Compound  Symmetry  Case  Method  Volume per atom [Å^3/atom]  lab value
NASICON-type NaTi2(AsO4)3  -  -  r²SCAN  14.1  -
HgSe6S2  #1  spin polarisation off  r2SCAN+rVV10  26.2  -
PdW8O23  P1  -  HSE  14.0  -
NaMoNi4Cu2  #119  -  r²SCAN  14.6  -
Na2Te  P63/mmc  -  HSE06+D3  29.7  Na2Te (Fm-3m): volume = 32.60 Å³/atom (diffraction)
Ta2O5  #36  spin polarisation off  r²SCAN  11.9  Ta2O5 (Pmmm): volume = 12.73 Å³/atom (diffraction)
CaPbMg14Te16  #115  -  r²SCAN  35.2  -
LuTiN2  #166  -  r²SCAN  11.2  -
Lu2MnRhO6  #2  -  HSE  10.9  -
Ba2AlNbO6  P63mc  -  r²SCAN  13.5  -
Cu6TiSi2S9  #44  -  r²SCAN  17.8  -
Sc3Hf3Hg2PbB8N  P3m1  no spin  r²SCAN  13.1  -